{"formula": "NaBeP", "sg": "P63/mmc", "xc": "r2SCAN+rVV10", "pressure coefficient of the mean refractive index [10⁻³ per GPa]": 9.17, "maximum stress-optic coefficient [per TPa]": 15.74, "maximum acousto-optic figure of merit M_2 for longitudinal waves [10⁻¹⁵ s³/kg]": 18.6, "Brillouin figure (n⁷p²/ρv)_max [10⁻⁹ m² s/kg]": 628}
{"formula": "tetragonal K₄Au₂O", "sg": "#139", "xc": "r2SCAN, at 300 K with vibrations", "vibrationally corrected r²SCAN volume at 300 K [Å³/atom]": 32.89}
{"formula": "tetragonal CaAlAcO₄", "sg": "#107", "xc": "r2SCAN", "mean atomic volume [Å³/atom]": 12.8}
{"formula": "tetragonal Pd₆SbTe₂", "sg": "#107", "xc": "r2SCAN, for the best-conducting or the mean polarisation", "remark": "above a zero of ε1 at 3.10 eV that is too damped to count", "lowest plasmon energy ħω_p (highest-conductivity or averaged polarization) [eV]": 14.60}
{"formula": "CuBe2BS4", "sg": "Pna21", "xc": "HSE06", "ΔE_f [eV atom⁻¹]": -0.79}
{"formula": "MnVO3", "sg": "P-1", "xc": "r2SCAN+U", "magnetization [T]": 0.00}
{"formula": "tetragonal Nb₅Si₃", "sg": "#140", "xc": "r2SCAN", "crystal density [g cm⁻³]": 7.07, "decomposition energy ΔE_d (compound minus competing phases) [meV atom⁻¹]": -61, "cohesive energy [eV atom⁻¹]": 6.51, "electronic density of states at the Fermi level N(E_F) [per eV per atom]": 0.37, "experimental value": "density = 7.19 g/cm³ (β, X-ray)"}
{"formula": "epsilon-TiH2", "sg": "I4/mmm", "xc": "PBEsol", "mean atomic volume [Å³/atom]": 7.0, "experimental value": "volume = 7.25 Å³/atom (diffraction)"}
{"formula": "Tl2NiMnO6", "sg": "R-3", "xc": "r2SCAN+U", "calculated minimum direct band gap [eV]": 1.38}
{"formula": "orthorhombic ScMnB₄", "sg": "#65", "xc": "r2SCAN", "ΔE_f [eV atom⁻¹]": -0.70}
{"formula": "orthorhombic K₂BaHgBi₂", "sg": "#26", "xc": "r2SCAN+rVV10", "mean atomic volume [Å³/atom]": 36.9}
{"formula": "tetragonal KSrTaO₄", "sg": "#107", "xc": "r2SCAN", "total magnetic moment per atom [μB per atom]": 0.00}
{"formula": "zircon-type YAsO4", "sg": "I41/amd", "xc": "HSE06", "calculated bandgap [eV]": 6.11}
{"formula": "monoclinic KBOF₂", "sg": "#14", "xc": "r2SCAN", "electronic contribution to the dielectric constant": 2.03}
{"formula": "LiMgCl3", "sg": "R-3", "xc": "r2SCAN+rVV10", "mean atomic volume [Å³/atom]": 19.7}
{"formula": "cubic LiRhBeGe", "sg": "#216", "xc": "isotropic Eliashberg theory in PBEsol", "isotropic Eliashberg T_c [K]": 10.5}
{"formula": "orthorhombic Ag₃TeI", "sg": "#59", "xc": "r2SCAN+rVV10", "ΔE_f [eV atom⁻¹]": -0.15}
{"formula": "tetragonal Zn₂HfO(PO₄)₂", "sg": "#108", "xc": "HSE06, on the structure from r2SCAN", "high-frequency dielectric constant (HSE06)": 2.84}
{"formula": "monoclinic NaSbI₄", "sg": "#12", "xc": "r2SCAN", "highest hole effective mass in any crystal direction [m0]": 2.54, "energy separation to the next band at the valence band maximum [eV]": 0.22, "minimum CB to CB+1 separation ΔE_min around the CBM [eV]": 0.45, "closest approach in energy of the top valence band to the next lower band around the VBM [eV]": 0.03, "magnitude of the exchange splitting of the conduction band edge [eV]": 0.00, "magnitude of the exchange splitting of the valence band edge [eV]": 0.00}
{"formula": "hexagonal LuRh₃B₂", "sg": "#191", "xc": "PBE", "minimum plasma frequency over all directions [eV]": 2.64, "ħω_p (largest principal component) [eV]": 7.31, "v_F (rms) [10⁵ m/s]": 5.53, "ρλ figure of merit [10⁻¹⁶ Ω m²]": 12.9, "resistivity × electron MFP, best axis [10⁻¹⁶ Ω m²]": 5.8, "(ρλ)_max (worst axis) [10⁻¹⁶ Ω m²]": 32.9}
{"formula": "trigonal GaNH₂", "sg": "#156", "xc": "r2SCAN+D4", "mean atomic volume [Å³/atom]": 10.2}
{"formula": "rhombohedral TlBiS₂", "sg": "#160", "xc": "optB86b-vdW", "mean atomic volume [Å³/atom]": 27.2, "experimental value": "TlBiS2 (R-3m): volume = 26.59 Å³/atom (295 K, diffraction)"}
{"formula": "monoclinic ZrS₃", "sg": "#11", "xc": "r2SCAN+rVV10", "highest hole effective mass in any crystal direction [m0]": 3.61, "energy separation to the next band at the valence band maximum [eV]": 0.15, "minimum CB to CB+1 separation ΔE_min around the CBM [eV]": 0.40, "closest approach in energy of the top valence band to the next lower band around the VBM [eV]": 0.00, "average in-plane electron effective mass [m0]": 0.58, "experimental value": "hole mass = 0.87 m_e (along b, nano-ARPES)"}
{"formula": "tetragonal Sr₂TiO₄", "sg": "#123", "xc": "r2SCAN, of the electrons alone, at long wavelengths", "refraction index": 2.150, "birefringence Δn": 0.058}